First-principles data

tetragonal Ga<sub>2</sub>PN (P-4m2), P = 4 GPa / DFT (PBEsol) (remark: without LO-TO splitting) / highest optical phonon frequency at Γ 511 cm⁻¹
BN, free-standing 2D crystal / rev-vdW-DF2 (remark: without LO-TO splitting) / highest optical phonon frequency at Γ 1344 cm⁻¹
cubic Si<sub>5</sub>Ge<sub>3</sub> (P-43m), P = 1.5 GPa / Tersoff (force field) (remark: without LO-TO splitting) / highest optical phonon frequency at Γ 508 cm⁻¹
tetragonal lutetium hafnium tantalum oxide LuHf<sub>2</sub>TaO<sub>8</sub> (I-4) / MACE-MPA-0 (machine-learned potential) (remark: without LO-TO splitting) / highest optical phonon frequency at Γ 783 cm⁻¹
cubic sodium arsenide Na<sub>3</sub>As (Fm-3m), uniaxial strain ε = -1% along [110] / optB88-vdW (remark: without LO-TO splitting) / highest optical phonon frequency at Γ 187 cm⁻¹
cubic potassium lithium tungsten chloride KLiWCl<sub>6</sub> (F-43m) / SevenNet-0 (machine-learned potential) (remark: without LO-TO splitting) / highest optical phonon frequency at Γ 325 cm⁻¹
rhombohedral zirconium vanadium nitride ZrV<sub>4</sub>N<sub>5</sub> (R-3m) / MACE-MPA-0 (machine-learned potential) (remark: without LO-TO splitting) / highest optical phonon frequency at Γ 464 cm⁻¹
CuPt-ordered InGaSb<sub>2</sub>, P = 1 GPa / PET-OMAD-S+D3(BJ) (machine-learned potential) (remark: without LO-TO splitting) / highest optical phonon frequency at Γ 217 cm⁻¹
orthorhombic Sn<sub>3</sub>GePb<sub>2</sub> (Imm2) / DFT (PBE) (remark: without LO-TO splitting) / highest optical phonon frequency at Γ 180 cm⁻¹
InI (Cmcm) / DFT (r2SCAN) (remark: without LO-TO splitting) / highest optical phonon frequency at Γ 82 cm⁻¹
rhombohedral sodium tin oxide Na<sub>2</sub>Sn<sub>2</sub>O<sub>3</sub> (R-3m) / DFT (PBE) (remark: without LO-TO splitting) / highest optical phonon frequency at Γ 695 cm⁻¹
4H-ZnS, under biaxial strain of -0.8% in the (0001) plane / PET-OMat-S+D3(BJ) (machine-learned potential) (remark: without LO-TO splitting) / highest optical phonon frequency at Γ 347 cm⁻¹ [measured: unstrained ZnS (F-43m): highest zone-centre phonon 278 cm⁻¹ (at 16 K, by Raman scattering)]